Computed values

| crystal | symmetry | case | functional | remark | result | measured |
|---|---|---|---|---|---|---|
| RbSiH2 | C2 | -1% biaxial strain in the (100) plane | r²SCAN | - | volume per atom 23.9 Å^3/atom | - |
| PtBa2Si | R3m | - | GGA-PBEsol | doubtful: two programs disagree under PBEsol | orientationally averaged ρλ figure of merit 37.03 10⁻¹⁶ Ω m²; basal-plane ρλ 30.54 10⁻¹⁶ Ω m² | - |
| As2Se3 | C2/m | -0.5% strain applied along the [010] axis | HSE06+D3(BJ) | - | volume per atom 22.3 Å^3/atom | unstrained As2Se3 (C2/m): volume 23.13 Å³/atom (diffraction) |
| NbTaSi3C5 | P3m1 | 6 GPa | GGA-PBEsol | - | phonon-limited in-plane resistivity ρ_ab at 300 K 109.9 μΩ cm; phonon-induced electrical resistivity in the c direction at 300 K 415.4 μΩ cm; EPC constant λ 0.978; electron mean free path at 300 K 1.848 nm | - |
| Pt2TiSe6 | P-3m1 | 4 GPa | HSE06+D3(BJ) | - | theoretical VBM–CBM gap 0.00 eV | - |
| GaCdRhIr | F-43m | - | GGA-PBEsol | - | softest optical mode frequency at q = 0 (negative if unstable) 142.2 cm-1 | - |
| CuSb | Fm-3m | - | LAK | - | N(E) within ~0.2 eV of E_F 0.478 states/eV per atom; mean carrier speed at the Fermi energy 11.86 10⁵ m/s | - |
| Zr3SeS5 | R3 | (0001) plane strained biaxially by +0.5% | HSE06+D3 | - | lattice constant a 6.401 angstrom; unit-cell edge length c 18.18 angstrom; calculated density 3.960 g cm⁻³; mean distance to the closest neighbouring atom 2.572 angstrom; minimum first-shell distance around S 2.557 angstrom; first-shell S bond distance (max.) 2.561 angstrom | - |
| SnPbAg2Cl6 | R3 | - | LDA (VWN) | - | m_e* 0.95 m_e | - |
| Ag2RuW | Amm2 | - | GGA-PBEsol | - | N(E) within ~0.2 eV of E_F 0.719 states/eV per atom; G_H 60.83 GPa; E_VRH 160.9 GPa; ν_VRH 0.322; aggregate compressional wave velocity V_P 4.162 km/s; speed of sound (shear waves, polycrystal) 2.130 km/s | - |
| AlTlZnSe3Te | P1 | - | r²SCAN | - | theoretical VBM–CBM gap 0.90 eV | - |
| CsFr3Br4I4 | Amm2 | - | HSE | - | volume per atom 56.2 Å^3/atom | - |
| Sc3RuAg2 | P4/mmm | +1% uniaxial strain along [001] | LAK | - | volume per atom 19.9 Å^3/atom | - |
| Ir6RuHf | P4/mmm | - | HSE | - | theoretical VBM–CBM gap 0.00 eV | - |
| YLa2Sc | I-4m2 | - | GGA-PBEsol | - | incompressibility 35 GPa | - |
| ZnCrNb2 | P4/mmm | constrained to the Nb2MoZn lattice | HSE | without LO-TO splitting | highest Γ-point phonon frequency 249 cm-1 | - |